Simulation summary

formula; space group; case; functional; result; measured
CuPt; P-6m2, #187; -; GGA-PBE; "density 15.28 g/cm³; mean distance to the nearest neighbour 2.685 Å; lattice constant a 2.733 Å; lattice constant c 4.346 Å; shortest distance from Pt to another atom 2.685 Å"; CuPt (rhombohedral mineral, R-3m): density 15.63 g/cm³ (calculated from X-ray cell)
Al₃AsP₂; P3m1, #156; -; DFT-LDA; "density 2.883 g/cm³; mean distance to the nearest neighbour 2.370 Å; lattice constant a 3.896 Å; lattice constant c 9.542 Å; mean distance from the Al site to its 4 nearest neighbours 2.386 Å"; -
ZnIn2Se4; Fmm2; -; GGA-PBEsol; "density 5.471 g/cm³; mean distance to the nearest neighbour 2.499 Å"; ZnIn2Se4 (defect chalcopyrite, I-4): density 5.44 g/cm³
LuInGa2O6; Cm; -; GGA-PBE; "density 6.999 g/cm³; mean distance to the nearest neighbour 1.963 Å; lattice constant a 12.34 Å; lattice constant b 3.337 Å; lattice constant c 6.102 Å; β of the conventional cell 97.20 °"; -
Sr2WO4; I4/mmm; -; GGA-PBEsol; "density 7.267 g/cm³; mean distance to the nearest neighbour 2.115 Å; lattice constant a 3.888 Å; lattice constant c 12.79 Å; mean distance from the W site to its 6 nearest neighbours 1.993 Å"; -
Al₂LiRh; Fm-3m, #225; biaxial ε∥ = +2%, (001) plane; GGA-PBEsol; "density 5.006 g/cm³; mean distance to the nearest neighbour 2.605 Å; shortest distance from Rh to its first shell of neighbours 2.605 Å; longest distance from Rh to its first shell of neighbours 2.605 Å; strain normal to the (001) plane -2.440 %"; -
WC-type niobium nitride; P-6m2, #187; -; GGA-PBE; "density 8.168 g/cm³; mean distance to the nearest neighbour 2.231 Å; lattice constant a 2.954 Å; lattice constant c 2.875 Å; shortest distance from Nb to another atom 2.231 Å"; "a = 2.94, c = 2.79 Å (diffraction); NbN (phase not stated): density 8.41 g/cm³ (X-ray)"
Mg6S3SeTe2; P3m1; -; GGA-PBEsol; "density 3.022 g/cm³; mean distance to the nearest neighbour 2.519 Å; lattice constant a 4.230 Å; lattice constant c 20.43 Å; mean distance from the Mg site to its 4 nearest neighbours 2.586 Å"; -
PtSTe; Cm, #8; -; PBE+D3(BJ); "density 9.242 g/cm³; mean distance to the nearest neighbour 2.502 Å; lattice constant a 10.16 Å; lattice constant b 7.617 Å; lattice constant c 8.289 Å; β of the conventional cell 127.3 °"; -
CdGeO₇Si₂; C2, #5; -; GGA-PBEsol; "density 4.881 g/cm³; mean distance to the nearest neighbour 1.706 Å; lattice constant a 6.632 Å; lattice constant b 8.137 Å; lattice constant c 4.549 Å; β of the conventional cell 101.8 °"; -
NiBi; Fm-3m; -; GGA-PBEsol; "density 11.52 g/cm³; mean distance to the nearest neighbour 2.682 Å; lattice constant a 5.364 Å; mean distance from the Ni site to its 6 nearest neighbours 2.682 Å"; -
Co₃Cu₃W₂; Amm2, #38; -; GGA-PBEsol; "density 12.93 g/cm³; mean distance to the nearest neighbour 2.472 Å; lattice constant a 4.173 Å; lattice constant b 5.200 Å; lattice constant c 8.703 Å; mean distance from the Cu site to its 12 nearest neighbours 2.555 Å"; -
AlGaNSb; Pmm2, #25; -; GGA-PBE; "density 5.084 g/cm³; mean distance to the nearest neighbour 2.159 Å; lattice constant a 3.260 Å; lattice constant b 4.063 Å; lattice constant c 5.732 Å; mean distance from the N site to its 4 nearest neighbours 2.028 Å"; -
Co₂NiTe₄; Fd-3m, #227; -; GGA-PBEsol; "density 8.043 g/cm³; mean distance to the nearest neighbour 2.447 Å; lattice constant a 10.43 Å; mean distance from the Te site to its 4 nearest neighbours 2.493 Å"; -
CsCl-type iron monoaluminide; -; -; GGA-PBE; "density 5.795 g/cm³; mean distance to the nearest neighbour 2.489 Å; lattice constant a 2.874 Å; mean distance from the Fe site to its 8 nearest neighbours 2.489 Å"; density 5.56 g/cm³, a = 2.9 Å (B2, κ2 phase in aluminium bronze)
C₃W₂Zr; P-3m1, #164; -; GGA-PBE; "density 12.28 g/cm³; mean distance to the nearest neighbour 2.209 Å; lattice constant a 3.155 Å; lattice constant c 7.766 Å; mean distance from the W site to its 6 nearest neighbours 2.199 Å"; -